Computed values

crystal, space group, case, functional, remark, result, expt.
ordered AuAlSe0.5S1.5, "P1, no. 1", -, PBEsol+D3, doubtful: it includes the strain energy of another functional's geometry, enthalpy of mixing ΔH_mix from the C2/c end members AuAlS2 and AuAlSe2 6.847 meV/atom, -
barium zinc oxide, "P3121, no. 152", -, MACE-MPA-0 (machine-learned potential), -, cell volume per atom 17.6 Å³ per atom, volume 16.84 Å³/atom (diffraction)
strontium gallate, "Pnma, no. 62", -, RS-DDH, -, computed energy band gap 5.44 eV, SrGa2O4 (phase not stated): optical gap 4.7 eV (optical absorption)
Cd3ZnS3Te, Pm, -, PBEsol, -, computed min. direct gap 0.734 eV, -
Fe3MoAl2, "P3m1, no. 156", -, r2SCAN, -, total magnetic moment per atom 1.13 μ_B/atom, -
Ba2GaTaO6, "Fm-3m, no. 225", keeping the Ba2InTaO6 lattice, r2SCAN, without LO-TO splitting, highest Γ-point phonon frequency 696 cm⁻¹, -
NbIrAgAl, "F-43m, no. 216", -, PBEsol, -, lowest zone-center optical phonon frequency (negative if imaginary) 97.39 cm⁻¹, -
AgSnGaF6, "P312, no. 149", at a pressure of 10 GPa, r2SCAN, -, cell volume per atom 13.1 Å³ per atom, -
L12 Ni3Ge, "Pm-3m, no. 221", -, LDA, -, lowest zone-center optical phonon frequency (negative if imaginary) 181.2 cm⁻¹, -
LiIrSe2, "P-3m1, no. 164", keeping the LiIrS2 lattice, PBEsol, without LO-TO splitting, highest Γ-point phonon frequency 403 cm⁻¹, -
Ti2NbV2Fe, "C2/m, no. 12", (100) in-plane biaxial strain of -4.5%, HSE12s, -, cell volume per atom 14.1 Å³ per atom, -
GaSbO4, F-43m, -, r2SCAN, -, lowest zone-center optical phonon frequency (negative if imaginary) -127.3 cm⁻¹; one-third of the trace of the high-frequency dielectric tensor 2.347; orientationally averaged refractive index in the long-wavelength limit 1.532; signed birefringence (nε − nω) 0.000, -
TiW2, P-3m1, -, PBEsol, -, cell volume per atom 15.6 Å³ per atom, -
fluorite-type strontium dichloride, "Fm-3m, no. 225", -1.6% [110] uniaxial strain, evGW0@r2SCAN, -, computed energy band gap 8.21 eV, unstrained SrCl2 (Fm-3m): band gap 7.5 eV (Cl K and L2)
Na3Ag3Sb2, "R-3m, no. 166", -, PET-OMat-S (machine-learned potential), -, Hill-averaged shear modulus GH 8.04 GPa; Young's modulus (Voigt–Reuss–Hill average) 21.90 GPa; elastic constant C11 47.85 GPa; elastic constant C12 18.66 GPa; elastic constant C13 16.73 GPa; elastic constant C33 40.37 GPa, -
MgAl2GeN4, "Pm, no. 6", -, rSCAN, -, cell volume per atom 11.1 Å³ per atom, -
Ga3BN4, "P-43m, no. 215", -, PET-OMAD-S (machine-learned potential), -, ΔHf -0.61 eV/atom, -
BeCdZn2S4, R3m, -, HSE06, -, computed min. direct gap 2.887 eV, -
SnPb5Si4Ge2, "Cm, no. 8", -, r2SCAN, -, D(E) averaged from about 0.4 eV below to about 0.4 eV above EF 0.085 states/eV per atom; Γ-point frequency of the computational cell's topmost phonon branch 362.2 cm⁻¹; enthalpy of mixing ΔH_mix from the Imm2 end members Sn3Si2Ge and Pb3Si2Ge 12.30 meV/atom, -
ZrNiCuAl, "P63mc, no. 186", -, PBEsol, -, elastic constant C33 255.7 GPa; elastic constant C44 60.04 GPa; Poisson's ratio (Hill) 0.301; polycrystalline longitudinal elastic wave velocity vl 5.980 km/s; transverse wave speed cT in a polycrystalline solid 3.192 km/s; Debye temperature from elastic constants 434.0 K, -
ordered Nb0.5Ta0.5Mo2, "Cmm2, no. 35", -, HSE06, -, ΔHf -0.07 eV/atom, -
ScNi4Al, "Cmmm, no. 65", -, optB86b-vdW, -, cell volume per atom 13.1 Å³ per atom, -
NaBiSSe, "R3m, no. 160", -, r2SCAN+D3(BJ), -, cell volume per atom 24.8 Å³ per atom, -
Mo2TaVC2, "Cm, no. 8", keeping the Ti2TaVC2 lattice, r2SCAN+SOC, -, D(E) averaged from about 0.2 eV below to about 0.2 eV above EF 0.593 states/eV per atom, -
PbSi5C6, "Pmm2, no. 25", -, r2SCAN, -, density 5.099 g/cm³; mean distance to the closest neighbouring atom 1.911 Å; unit-cell edge length a 3.169 Å; lattice constant b 9.586 Å; c-axis lattice parameter 4.499 Å; average Pb-site bond length (4 nearest neighbors) 2.206 Å, -
ordered Ba0.5Sr0.5Cl2, "R-3m, no. 166", -, SevenNet-l3i5 (machine-learned potential), -, bulk elastic modulus 31 GPa, -
RbVN2, "Fd-3m, no. 227", -, PBEsol+SOC, -, Hill-averaged shear modulus GH 37.03 GPa; Young's modulus (Voigt–Reuss–Hill average) 99.97 GPa; elastic constant C11 141.1 GPa; elastic constant C12 95.88 GPa; elastic constant C44 51.54 GPa; Poisson's ratio (Hill) 0.350, -
Sb2STe2, "C2/m, no. 12", -, r2SCAN+D3(BJ), -, unit-cell edge length a 7.195 Å; lattice constant b 4.148 Å; c-axis lattice parameter 10.27 Å; density 5.915 g/cm³; mean distance to the closest neighbouring atom 2.931 Å; average distance from Te to its 3 nearest neighbors 2.962 Å, -
Ti3HfCN3, I4mm, -, MACE-MPA-0 (machine-learned potential), -, lowest zone-center optical phonon frequency (negative if imaginary) 185.1 cm⁻¹, -
3R graphite (carbon), -, +2% [11-20] uniaxial strain, rVV10, -, cell volume per atom 9.1 Å³ per atom, unstrained C (R-3m): volume 8.74 Å³/atom (diffraction)
Ca2CN2F2, "P-3m1, no. 164", -, LDA, -, computed energy band gap 3.85 eV, -
CsAgSeF6, "P312, no. 149", -, PET-MAD-S 1.6+D3(BJ) (machine-learned potential), without LO-TO splitting, highest Γ-point phonon frequency 497 cm⁻¹, -